DFT results

crystal, space group, system, method, remark, result, measured
NbWS3Se, P3m1, -0.8% biaxial strain in the (0001) plane, PBE+D3(BJ), -, volume per atom 18.3 Å³ per atom, -
V₅B₂Si, I4/mcm, uniaxial [100] strain of +2.4%, optB88-vdW, -, N(E) within ~0.4 eV of EF 0.516 states/eV per atom, -
Mg₄CuSe₅, I4/mmm, biaxially strained by -0.75% in the (001) plane, PET-OMat-S (machine-learned potential), -, volume per atom 20.0 Å³ per atom, -
ZrTiBr₃Cl₃, P31m, -, DFT-PBE, -, calculated bandgap 0.00 eV, -
Ti2VCN2, P-3m1, -1.6% uniaxial strain along [0001], PET-MAD-S 1.6 (machine-learned potential), -, volume per atom 9.4 Å³ per atom, -
Cd₂Zr₂P₃Cl₃, C2/m, uniaxial [001] strain of +3%, PBE+D3(BJ), -, unit cell dimension a 17.48 Å; b 3.722 Å; c lattice constant 6.965 Å; density 4.469 g cm⁻³; average nearest-neighbour interatomic distance 2.584 Å; min. P–1NN distance 2.487 Å, -
InSc₂AlN₄, P2/m, -, DFT-r2SCAN, -, Debye temperature from elastic constants 736.8 K, -
SrHfO₂, R3m, -, TPSS, -, calculated Eg^dir 0.620 eV, -
cubic K2SnCl6, Fm-3m, -, PET-OMat-S (machine-learned potential), -, volume per atom 30.0 Å³ per atom, volume 27.45 Å³/atom (diffraction)
TiSiC₂, P6₃mc, -, BLYP, doubtful: it includes the strain energy of another functional's geometry, E_f -0.23 eV atom⁻¹, -
SnGeO₄, Cmmm, uniaxial [010] strain of -1.5%, rigid-ion Morse (force field), -, softest optical mode frequency at q = 0 (negative if unstable) 174.7 1/cm, -
FePdNiPt, P4/mmm, +2.4% biaxial strain in the (001) plane, DFT-r2SCAN, -, magnetization M 1.20 μB per atom, -
B₅N₃As₂, R3m, -, DFT-PBEsol, -, unit cell dimension a 2.908 Å; c lattice constant 36.02 Å; density 4.645 g cm⁻³; average nearest-neighbour interatomic distance 1.669 Å, -
Ca₂PbF₆, P3̄m1, -, DFT-PBE, -, volume per atom 15.3 Å³ per atom, -
TlAlSb₂, P4̄m2, -, MACE-MPA-0+D3(BJ) (machine-learned potential), -, E_f 0.06 eV atom⁻¹, -
Si₈C₅Ge₃, Pm, -, SevenNet-l3i5 (machine-learned potential), without LO-TO splitting, highest Γ-point phonon frequency 889 1/cm, -
wurtzite AlP, P63mc, -, DFT-PBEsol, -, "C13 45.93 GPa; C33 171.9 GPa; C44 35.92 GPa; Poisson's ratio (Voigt–Reuss–Hill average) 0.283; empirically predicted hardness HV 6.655 GPa; speed of sound (longitudinal, polycrystalline) 7.872 km s⁻¹", "AlP (zincblende, F-43m): Knoop hardness 500 kgf/mm² (300 K)"
SiGe, P2₁/m, "(001) in-plane biaxial strain of +2%, no out-of-plane cell relaxation", DFT-PBEsol, -, calculated Eg^dir 0.465 eV, -
Pb₃HfNb₂O₉, Cmmm, biaxially strained by +2% in the (100) plane, WC, -, N(E) within ~0.4 eV of EF 0.313 states/eV per atom; strain energy per atom 7.434 meV atom⁻¹; average in-plane stress (tensile positive) 4.402 GPa, -
Zn2SSe, R3m, -, DFT (LDA), -, calculated bandgap 1.60 eV, -
HfTi₃O₈, Cm, -, GFN1-xTB (tight binding), doubtful, direction-averaged hole mass mh (harmonic mean) 3.281 mₑ, -
Ge3Si5, Cmm2, -, DFT (LDA), doubtful: it includes the strain energy of another functional's geometry, E_f 0.01 eV atom⁻¹, -
Ba₂ZrSnO₆, P4/mmm, -, HSE06@PBE, -, calculated Eg^dir 4.286 eV, "BaZr0.5Sn0.5O3 (alloy, Pm-3m): band gap 4.2 eV (UV-vis diffuse reflectance at room temperature)"
CrOI, -, two-dimensional crystal, MACE-MPA-0 (machine-learned potential), not the ground state, softest optical mode frequency at q = 0 (negative if unstable) 40.53 1/cm, -